{"formula": "Ge2Se3Zn", "sg": "Pmmn, #59", "xc": "hybrid DFT (HSE06)", "calculated Eg (direct) [eV]": 1.84, "calculated Eg^SOC [eV]": 1.54}
{"formula": "hafnium disulfide", "sg": "P-3m1, #164", "xc": "DFT (r2SCAN)", "calculated bandgap energy [eV]": 1.6, "measured": "band gap = 1.7 eV"}
{"formula": "Cl9Cu2H4Li2Mg2P", "sg": "P1, #1", "xc": "DFT (r2SCAN)", "incompressibility [GPa]": 22}
{"formula": "Ba2ThO4", "sg": "Pbam", "xc": "DFT (r2SCAN)", "magnetic moment per atom [Bohr magnetons per atom]": 0.0}
{"formula": "scandium zirconium nitride (Sc4ZrN5)", "sg": "I4/m, #87", "case": "slab: large", "xc": "RPBE", "DFT (RPBE) adsorption energy for H* [eV]": 0.43}
{"formula": "cesium lutetium hydride (Cs3LuH6)", "sg": "P21/c, #14", "case": "(1 1 -1) slab", "xc": "DFT (r2SCAN)", "remark": "about 1.1 eV more on a face of like energy", "CBM depth below vacuum (semi-local functional) [eV]": 0.53, "semi-local DFT ionization potential (IP) [eV]": 3.72}
{"formula": "B8SbSc5Sn", "sg": "P3m1, #156", "xc": "r2SCAN+rVV10", "theoretical density [g/cm3]": 4.80, "formation energy with respect to competing phases [meV atom⁻¹]": 103, "energy of cohesion [eV/atom]": 5.97, "electronic density of states at the Fermi level N(EF) [per eV per atom]": 0.37}
{"formula": "Hf16O31Te", "sg": "P1, #1", "xc": "DFT (r2SCAN)", "volume per atom [Å³/atom]": 12}
{"formula": "InMg11S4Se8", "sg": "P1, #1", "xc": "HSEsol", "calculated Eg^SOC [eV]": 1.37, "formation energy with respect to competing phases [meV atom⁻¹]": 83}
{"formula": "Ba2Cs2Nb2O10Ti", "sg": "Cmce, #64", "xc": "DFT (r2SCAN)", "theoretical density [g/cm3]": 5.40, "formation energy with respect to competing phases [meV atom⁻¹]": 68, "energy of cohesion [eV/atom]": 5.96}
{"formula": "nickel palladium aluminum silicide (NiPd2Al2Si)", "sg": "P212121, #19", "xc": "DFT (r2SCAN)", "modulus of rigidity [GPa]": 73, "elastic modulus [GPa]": 193}
{"formula": "ClIn23MoS47Sc8", "sg": "P1, #1", "xc": "DFT (r2SCAN)", "volume per atom [Å³/atom]": 22}
{"formula": "lithium orthoniobate", "sg": "Pnma, #62", "xc": "DFT (r2SCAN)", "modulus of rigidity [GPa]": 30, "elastic modulus [GPa]": 77}
{"formula": "magnesium copper phosphide (MgCu4P2)", "sg": "P42/mnm, #136", "xc": "DFT (r2SCAN)", "volume per atom [Å³/atom]": 14}
{"formula": "CsO5TeV", "sg": "P21/c, #14", "xc": "r2SCAN+rVV10", "incompressibility [GPa]": 27}
{"formula": "D024 HfPt3", "sg": "P63/mmc", "xc": "DFT (r2SCAN)", "volume per atom [Å³/atom]": 16, "measured": "volume = 15.83 Å³/atom (diffraction)"}